DFT results

[r²SCAN] B2 ScAu: ρ = 10.37 g/cm³, E_compound − E_competing phases = -51 meV atom⁻¹, E_coh per atom = 4.58 eV/atom, D(EF) = 0.59 per eV per atom
[r²SCAN] zinc-blende GaBi (F-43m): ρ = 7.22 g/cm³, E_coh per atom = 2.59 eV/atom, D(EF) = 0.053 per eV per atom
[r2SCAN+rVV10] AlB2-type NbB2 (P6/mmm): magnetic moment = 0.00 Bohr magnetons per atom
[r2SCAN+rVV10] D022-scandium trialuminide (I4/mmm): shear modulus μ = 74 GPa, elastic modulus (E) = 174 GPa [experiment: ScAl3 (Pm-3m): shear modulus 68 GPa, Young's modulus 164.2 GPa (polycrystal, ultrasonic pulse echo)]
[r²SCAN] RuSi31 (I-43m), (111) surface (remark: may be polar): surface energy σ = 1.61 J/m2
[r²SCAN] ScZrAu₂ (Pm), (110) surface plane: surface energy σ = 1.33 J/m2
[r²SCAN] Ca₁₅MnS₁₆ (Im3̄m): ρ = 2.67 g/cm³, E_compound − E_competing phases = 16 meV atom⁻¹, E_coh per atom = 4.92 eV/atom
[r2SCAN+rVV10] ZrIn₃ (I4/mmm): cell volume per atom = 22.1 Å^3/atom
[r2SCAN+rVV10] LaRhSn₂ (Cmcm): ρ = 8.09 g/cm³, E_compound − E_competing phases = 6 meV atom⁻¹, E_coh per atom = 5.11 eV/atom, D(EF) = 0.44 per eV per atom
[r²SCAN] Zn₁₆S₁₅I (I4̄3m), spin polarisation off: ρ = 4.21 g/cm³, E_coh per atom = 3.04 eV/atom, D(EF) = 0.102 per eV per atom
[r²SCAN] ThMg₂Ge₂ (P4/mmm), (001) surface plane: surface energy σ = 1.03 J/m2
[r²SCAN] AgMg₂₆O₂₇ (I4/mmm): E_form = -2.87 eV/atom
[r²SCAN] TiSi₃₁ (I4̄3m): shear modulus μ = 55 GPa, elastic modulus (E) = 137 GPa
[r2SCAN+rVV10] SrCo₂Ge₂ (I4/mmm), (001) surface plane, a different cut: surface energy σ = 1.31 J/m2
[HSE06+D3] zinc-blende InP (F-43m): magnetic moment = 0.00 Bohr magnetons per atom
[r²SCAN] Ca₁₅CoS₁₆ (I4/mmm): ρ = 2.69 g/cm³, E_compound − E_competing phases = 46 meV atom⁻¹, E_coh per atom = 4.89 eV/atom
[r2SCAN+rVV10] CeOs₂B₂ (Fddd), (010) surface plane: surface energy σ = 2.45 J/m2
[r2SCAN+rVV10] LaOs₄B₄ (P4₂/n), (110) surface plane, a different cut: surface energy σ = 2.62 J/m2
[r²SCAN] HfZrOs₂ (Fm3̄m): E_form = -0.70 eV/atom
[r²SCAN] MgCu₂₆ (Fm3̄m): shear modulus μ = 60 GPa, elastic modulus (E) = 159 GPa
[HSE] HfSi₃₁ (I4̄3m): magnetic moment = 0.00 Bohr magnetons per atom
[r²SCAN] BaTa₂O₆ (barium metatantalate) (P3̄1m): E_form = -3.27 eV/atom
[r²SCAN] LiIrIn₂ (Fm3̄m): ρ = 10.47 g/cm³, E_compound − E_competing phases = -18 meV atom⁻¹, E_coh per atom = 3.78 eV/atom, D(EF) = 0.35 per eV per atom
[r2SCAN+rVV10] BaAlGeH (P3m1), (011̄1) surface plane (remark: may be polar): surface energy σ = 1.00 J/m2